Simulation summary

When CaLu2HfO6 [Pmn21] (no spin) is calculated with DFT-r2SCAN, the ρ is 9.37 g/cc and the cohesive energy is 7.02 eV/atom. We ran DFT-HSE06 on W2HfO6 [P4_2/mnm] and found that its calculated lowest direct bandgap is 0.43 eV. When Co4Fe7Si5 [Amm2] (transition: Curie) is calculated with PBE force theorem, the Curie-Weiss temperature Θ_CW from force-theorem exchange parameters is 1006 K, the energy width of the spin-wave dispersion within the force-theorem approach is 666 meV and the force-theorem spin wave stiffness coefficient is 525 meV Å². When Cu2LuGdSe4 [P2/m] is calculated with r²SCAN+rVV10, the mean atomic volume is 23 Å^3/atom. When AlPtSi [F-43m] is calculated with DFT-r2SCAN, the shear elastic modulus is 43 GPa and the elastic modulus (E) is 119 GPa. We ran DFT-r2SCAN on GaMnN2 [Pna2_1] and found that its mean atomic volume is 12 Å^3/atom. When TiZr2I6 [P2_1/m] is calculated with r²SCAN+rVV10, the ρ is 5.68 g/cc and the cohesive energy is 3.82 eV/atom. When dirubidium chromate (Rb2CrO4) [Pnma] is calculated with DFT-r2SCAN, the mean atomic volume is 19 Å^3/atom. As measured, it has a volume of 18.45 Å³/atom (293 K, diffraction). We ran DFT-r2SCAN on Zn3Ca2BaSi3 [P-6m2] and found that its ρ is 3.98 g/cc, its energy relative to competing phases is 35 meV atom⁻¹, its cohesive energy is 3.21 eV/atom and its DOS at the Fermi level is 0.43 per eV per atom. We ran r²SCAN+rVV10 on VFe2LiS4 [Fmm2] and found that its magnetization M is 0.0 μ_B/atom. We ran r²SCAN+rVV10 on Eu2GeS4 [P2_1/m] and found that its ρ is 4.91 g/cc, its energy relative to competing phases is 67 meV atom⁻¹ and its cohesive energy is 4.58 eV/atom. In the lab, it shows a density of 4.8 g/cm³ (Sr2GeS4 type, X-ray density). When Cs2GaAlH4 [P21/m] is calculated with DFT-r2SCAN, the ρ is 3.28 g/cc, the energy relative to competing phases is 23 meV atom⁻¹ and the cohesive energy is 2.43 eV/atom. We ran r²SCAN+U on Mn2MgNa2O6 [R-3] and found that its largest local moment is 2.67 Bohr magnetons, its saturation magnetic polarisation J_s is 0.58 T and its min(E_non-FM) − E_FM is 0.0 meV per magnetic atom. We ran r²SCANh on MnAgCsF6 [Imma] and found that its calculated band gap is 0.0 eV. When Fe2LuSi2 [Pbcm] is calculated with DFT-r2SCAN, the magnetization M is 0.0 μ_B/atom. We ran DFT-PBE on dipotassium triselenide (K2Se3) [Cmc2_1] and found that its mean atomic volume is 32 Å^3/atom. When it is measured, the volume is 30.89 Å³/atom (diffraction). We ran r²SCAN+U on BiNbO4 [Pnc2] and found that its enthalpy of formation is -2.4 eV/atom. When rock-salt NaF [Fm-3m] (element: Na) is calculated with the filling of voids (the only filling that fitted), the moles of Na atoms taken up per mole of host formula units is 1. We ran DFT-r2SCAN on Nb2LiCsO6 [P-3] and found that its enthalpy of formation is -2.7 eV/atom. When sulvanite-type copper niobium selenide is calculated with r²SCANh, the magnetization M is 0.0 μ_B/atom. We ran r²SCAN+U on vanadium tribromide (VBr3) [C2/m] and found that its calculated lowest direct bandgap is 1.19 eV. When PdNa2K2H4 [Cmcm] is calculated with r²SCAN+rVV10, the calculated band gap is 0.6 eV. When Mg3CdS4 [Pmn21] is calculated with HSEsol, the calculated lowest direct bandgap is 3.81 eV, the ρ is 2.84 g/cc and the energy relative to competing phases is 40 meV atom⁻¹. We ran DFT-PBE on Sc2YGdO6 [Pmc2_1] and found that its largest local moment is 6.78 Bohr magnetons, its saturation magnetic polarisation J_s is 0.00 T and its min(E_non-FM) − E_FM is -2 meV per magnetic atom.